Task: estimate the PBEsol result for monoclinic TiMo₂SnSe₈ (space group C2/m).
Answer: mean Se-site bond distance (CN = 3) 2.587 Å

Task: estimate the LDA result for hexagonal ordered InGa₀.₅Al₀.₅O₃ (space group P6̄m2) (+3% uniaxial strain parallel to [112̄0]).
Answer: mean atomic volume 11.0 Å³ per atom

Task: estimate the vdW-DF2 result for LiCuS2 (space group Pnnm) (-3% biaxial strain in the (010) plane).
Answer: mean atomic volume 17.9 Å³ per atom

In experiments on W (Im-3m), the shear modulus is 150 GPa (soft), the Young's modulus is 400 GPa (wire), the C11 is 502 GPa (single crystal, 298 K) and the C12 is 204.5 GPa (single crystal, 300 K, adiabatic).
Task: estimate the LDA result for cubic W (space group Im3̄m).
Answer: density of states N(E) averaged over approximately E_F ± 0.2 eV 0.454 states/eV per atom, Fermi-surface average of v_F 8.520 10⁵ m/s, isotropic shear modulus μ (Hill approximation) 157.5 GPa, polycrystalline Young's modulus (Hill) 410.1 GPa, C11 580.5 GPa and C12 227.6 GPa

Q: What does LDA give for orthorhombic ordered Hf₀.₂₅Zr₀.₇₅O₂ (space group C222) (ε_biax = +3% in the (100) plane, all other strains zero)?
A: The lowest Γ-point phonon frequency excluding acoustic modes (imaginary reported as negative) is 122.3 cm⁻¹, the orientationally averaged electronic relative permittivity ε_r,∞ is 4.407 and the directionally averaged long-wavelength refractive index is 2.099.

When BaH2 (Pnma) is measured, the density is 4.15 g/cm³ (distorted PbCl2 type) and a = 6.792, b = 4.168, c = 7.858 Å (diffraction, on the paper's own axes).
Task: estimate the PBE result for orthorhombic BaH₂.
Answer: mass density 4.173 g/cm³, ⟨d_NN⟩ 2.664 Å, a-axis lattice constant 6.814 Å, lattice parameter b 4.154 Å, lattice constant c 7.837 Å and average distance from the H site to its first coordination shell 2.724 Å

Task: estimate the PET-OMat-S (machine-learned potential) result for orthorhombic ordered InTe₀.₅Se₀.₂₅S₀.₂₅ (space group Fmm2).
Answer: mean atomic volume 31.2 Å³ per atom

Task: estimate the r²SCAN+rVV10 result for trigonal ordered Zr₀.₅Ti₀.₅Se₂ (space group P3̄m1) (same cell size and shape as ZrTiS₄).
Answer: density of states N(E) averaged over approximately E_F ± 0.2 eV 0.188 states/eV per atom

Experiment gives TiCu (P4/nmm) a = 3.12, c = 5.9 Å (γ, B11). Experiment gives TiCu (amorphous) a density of 6.25 g/cm³.
Q: What does r²SCAN give for B11 TiCu?
A: The mass density is 6.540 g/cm³, the ⟨d_NN⟩ is 2.582 Å, the a-axis lattice constant is 3.099 Å, the lattice constant c is 5.893 Å and the mean Cu-site bond distance (CN = 12) is 2.723 Å.

Q: What does PBEsol give for tetragonal ordered SrHf₀.₅Ti₀.₅O₃ (space group P4/mmm) (-0.5% uniaxial strain parallel to [100])?
A: The effective mass of electrons is 0.62 m_0.

Q: What does LDA give for body-centered cubic Ni (remark: doubtful: it includes the strain energy of another functional's geometry)?
A: The ΔE vs. FCC is 108.0 meV atom⁻¹.

Q: What does r²SCAN give for monoclinic ordered MgSn₀.₅Si₀.₅N₂ (space group C2)?
A: The effective mass of electrons is 0.28 m_0.

Task: estimate the LDA result for orthorhombic ordered PbZr₀.₅Ti₀.₅O₃ (space group Imm2) (remark: doubtful: it includes the strain energy of another functional's geometry).
Answer: E_f -2.69 eV per atom

Experimentally, TiSe2 (P-3m1) has a volume of 21.80 Å³/atom (diffraction).
Q: What does optB88-vdW give for 1T-TiSe2 (space group P-3m1)?
A: The mean atomic volume is 22.4 Å³ per atom.

In experiments on CoFe (Pm-3m), the ordered moment is 3 μB (B2, for Fe, ordered alloy, approximate value, polarised neutron diffraction).
Task: estimate the SCAN result for α′-CoFe.
Answer: density of states N(E) averaged over approximately E_F ± 0.2 eV 0.352 states/eV per atom, Fermi-surface average of v_F 6.018 10⁵ m/s, spin polarization ratio near the Fermi energy -18.28 % and max. atomic spin moment m_s 3.060 μ_B

Task: estimate the PBE+D3(BJ) result for monoclinic W₂MoReS₈ (space group Cm) ((100) plane strained biaxially by +1%).
Answer: a-axis lattice constant 24.67 Å, lattice parameter b 3.176 Å, lattice constant c 5.508 Å, mass density 7.156 g/cm³, ⟨d_NN⟩ 2.400 Å and shortest Mo–neighbor distance in the first coordination shell 2.408 Å

Task: estimate the PW91 result for cubic K₂NaMoF₆ (space group Fm3̄m) (remark: doubtful: it includes the strain energy of another functional's geometry).
Answer: E_f -2.82 eV per atom

Task: estimate the PBEsol result for tetragonal CdInTeSe (space group P4/mmm) (+1.5% uniaxial strain parallel to [110]).
Answer: mean atomic volume 25.7 Å³ per atom

Task: estimate the MACE-MPA-0 (machine-learned potential) result for Cu2AgSn (space group Fm-3m) (+3% shear strain between [110] and [001]).
Answer: ΔE vs. the undeformed cell 2.154 meV atom⁻¹ and shear component of the stress tensor 1.432 GPa

Q: What does PBE give for WMo3N4 (space group P-3m1) (+3% biaxial strain in the (0001) plane)?
A: The mean atomic volume is 10.5 Å³ per atom.

Q: What does LDA give for Co2GaSn (space group P4/mmm)?
A: The total magnetic moment per atom is 0.36 μ_B/atom.

Task: estimate the PBE result for monoclinic PdNi₃ (space group C2/m).
Answer: density of states N(E) averaged over approximately E_F ± 0.2 eV 1.665 states/eV per atom, spin polarization ratio near the Fermi energy -78.74 % and max. atomic spin moment m_s 0.733 μ_B

In experiments on SiO2 (phase not stated), the density is 2.65 g/cm³ (crystalline).
Task: estimate the PBE result for SiO2 (space group C2/c).
Answer: a-axis lattice constant 8.941 Å, lattice parameter b 5.007 Å, lattice constant c 8.950 Å, mass density 2.145 g/cm³, ⟨d_NN⟩ 1.621 Å and β angle of the conventional unit cell 111.8 deg

Task: estimate the r²SCAN result for monoclinic Au₂Ag₃In₅Bi₂ (space group Cm) (same cell size and shape as Au₂Ag₃In₅Sn₂).
Answer: density of states N(E) averaged over approximately E_F ± 0.4 eV 0.360 states/eV per atom

As measured, FeBiO3 (R3c) has an ordered moment of 3.8 μB (for Fe, approximate).
Q: What does PBEsol give for rhombohedral FeBiO₃ (space group R3c) (remark: not the ground state)?
A: The density of states N(E) averaged over approximately E_F ± 0.2 eV is 0.603 states/eV per atom, the spin polarization ratio near the Fermi energy is -64.05 % and the max. atomic spin moment m_s is 2.794 μ_B.

Q: What does AM05 give for KLaRu2O6 (space group P4/mmm) (+1.2% shear strain between [110] and [001]) (remark: doubtful)?
A: The total magnetic moment per atom is 0.00 μ_B/atom.

Q: What does PBE give for hexagonal HfNi₆Ge₄Si₂ (space group P6/mmm)?
A: The mean atomic volume is 13.1 Å³ per atom.

Q: What does PBEsol give for an isolated sheet of GaSe?
A: The valence band maximum below the vacuum level is 5.84 eV.

Task: estimate the PBEsol result for monoclinic Si₂CGe (space group Cm) ((010) plane strained biaxially by +2.4%).
Answer: lattice constant c 6.139 Å, mass density 3.852 g/cm³, ⟨d_NN⟩ 2.059 Å and maximum first-shell bond length around carbon 2.166 Å

Task: estimate the PBEsol result for rhombohedral GaVC₂ (space group R3m) (remark: doubtful: the result may have an error that comes from the set-up or the analysis).
Answer: effective mass of electrons 0.63 m_0

Q: What does PBE give for orthorhombic InAlAsN (space group Pmm2)?
A: The mean atomic volume is 18.8 Å³ per atom.

Q: What does PBEsol give for orthorhombic ordered Zr₀.₇₅Ti₀.₂₅O₂ (space group Pmm2) (remark: doubtful)?
A: The effective mass of electrons is 2.58 m_0.